When magnesium carbodiimide (MgCN$_2$) in #166 (uniaxial strain ∥ [11$\bar{2}$0]: -0.8%) is calculated with DFT (r2SCAN), the E(ε) − E(0) is 0.384 meV/atom and the uniaxial stress (tension positive) is -1.083 GPa. We ran hybrid DFT (HSE06) on GeMn$_2$ in #194 (ε$_{biax}$ = +0.5% in the (0001) plane) and found that its calculated band-gap energy is 0.00 eV. When Ba$_2$CdO$_3$ in #15 is calculated with DFT-PBEsol (remark: without LO-TO splitting), the highest phonon wavenumber at q = 0 (without LO–TO splitting) is 554 cm^-1. We ran DFT-PBEsol on Ga$_2$In$_3$N$_8$Sc$_3$ in #10 and found that its formation energy from the elements is -0.68 eV/atom. We ran DFT-PBEsol on Al$_2$CaSi$_2$ in #129 (at the lattice parameters of CaGa$_2$Al$_2$) and found that its DOS within ~0.2 eV of E$_F$ is 0.528 states/eV per atom. We ran BEEF-vdW on AsSc$_3$Se$_3$Te$_3$ in #160 and found that its atomic volume is 28.6 Å^3/atom. When CaB2Se4 in Cccm (on the lattice of CaB2S4) is calculated with HISS+SOC, the calculated band-gap energy is 2.28 eV. We ran MS0 on Mg2CdZn2S5 in R3m and found that its hole effective mass (harmonic mean over directions) is 0.659 m_e. When As$_3$In$_5$N$_2$ in #119 is calculated with DFT (LDA) (remark: doubtful: it includes the strain energy of another functional's geometry), the formation energy from the elements is -0.05 eV/atom. When Ba4Mg2PdAuSn4 in Imm2 is calculated with hybrid DFT (HSE06), the atomic volume is 33.5 Å^3/atom. We ran PET-OMAD-S (machine-learned potential) on Ta5MoN6 in P-6 and found that its formation energy from the elements is -1.17 eV/atom. We ran PBEsol+SOC on AgCd$_2$Fe in #123 (ε$_{biax}$ = +2% in the (001) plane) and found that its total magnetic moment per atom is 0.62 μB/atom. We ran OFR2 on LiPt$_2$Zn$_3$Zr$_3$ in #189 (at the lattice parameters of Zr$_3$Pt$_2$PdZn$_3$) and found that its calculated band-gap energy is 0.00 eV. We ran WC on AlAuTi in #107 and found that its formation energy from the elements is -0.47 eV/atom. When BaIn2Ga2 in I4/mmm (at 2 GPa) is calculated with DFT (LDA), the DOS within ~0.2 eV of E$_F$ is 0.212 states/eV per atom. We ran SCAN+rVV10 on Pt$_3$Si$_3$Ti$_2$Zr in #156 and found that its calculated band-gap energy is 1.31 eV. When Au$_2$KRbSSe in #38 (under biaxial strain of +1% in the (001) plane, other dimensions fixed) is calculated with DFT (r2SCAN), the lowest zone-center optical phonon frequency (negative if imaginary) is 25.48 cm^-1, the average high-frequency dielectric constant is 4.275 and the isotropically averaged refractive index n(λ → ∞) is 2.068. We ran Tersoff (force field) on GeSi$_5$ in #156 (external pressure of 1 GPa) and found that its atomic volume is 20.2 Å^3/atom. Measurements on SiO2 (α-quartz, P3121) find a band gap of 8.9 eV. We ran HISS on silicon dioxide (SiO$_2$) in #9 and found that its calculated band-gap energy is 8.51 eV. When O$_2$Sc$_2$Se in #164 is calculated with DFT (r2SCAN), the electron band mass is 0.77 m_e. We ran MACE-MPA-0 (machine-learned potential) on CrIrTa$_2$ in #123 and found that its atomic volume is 15.4 Å^3/atom. We ran DFT (r2SCAN) on C$_4$Cr$_2$SiTi in #156 and found that its formation energy from the elements is 0.13 eV/atom. When PbZnSSe in P3m1 is calculated with PET-OMat-S (machine-learned potential), the B$_0$ is 45 GPa. We ran MACE-MPA-0 (machine-learned potential) on AlKS$_2$ in #119 and found that its Hill shear modulus is 20.93 GPa, its polycrystalline Young's modulus (Hill) is 53.53 GPa, its C$_{11}$ is 102.7 GPa, its C$_{12}$ is 6.20 GPa, its C$_{13}$ is 18.14 GPa and its C$_{33}$ is 74.03 GPa. We ran DFT (r2SCAN) on In3YSb2Te6 in Cm (remark: doubtful) and found that its average high-frequency dielectric constant is 17.39 and its isotropically averaged refractive index n(λ → ∞) is 4.171. We ran DFT (r2SCAN) on BaS$_3$Sr$_2$ in #164 and found that its atomic volume is 29.4 Å^3/atom. We ran PET-OMat-S (machine-learned potential) on Cu$_2$GeHgS$_2$Te$_2$ in #5 (ε$_{biax}$ = +2% in the (010) plane) and found that its E(ε) − E(0) is 3.558 meV/atom and its average in-plane stress (tensile positive) is 1.118 GPa. We ran hybrid DFT (HSE06) on Hf$_2$N$_4$TiZr in #10 and found that its atomic volume is 11.2 Å^3/atom. When IrMo$_3$ in #223 is calculated with vdW-DF-C09 (remark: doubtful: it includes the strain energy of another functional's geometry), the formation energy from the elements is -0.09 eV/atom. We ran rev-vdW-DF2 on Cu$_2$Mo in #139 and found that its DOS within ~0.2 eV of E$_F$ is 0.621 states/eV per atom and its mean Fermi velocity ⟨v$_F$⟩ is 5.461 10⁵ m/s. When ThCr2Si2-type As$_2$BaRh$_2$ is calculated with DFT (r2SCAN), the basal-plane resistivity due to electron-phonon scattering at 300 K is 36.84 uOhm cm, the phonon contribution to the c-axis resistivity at 300 K is 43.80 uOhm cm, the electron-phonon coupling parameter is 0.517 and the electron mean free path at 300 K is 4.083 nm. As measured, unstrained CdTe (F-43m) has a highest zone-centre phonon of 141 cm⁻¹ (Raman scattering). When cinnabar-type cadmium(II) telluride in #152 (uniaxial strain ∥ [1$\bar{1}$00]: -0.5%) is calculated with hybrid DFT (HSE06) (remark: without LO-TO splitting), the highest phonon wavenumber at q = 0 (without LO–TO splitting) is 161 cm^-1.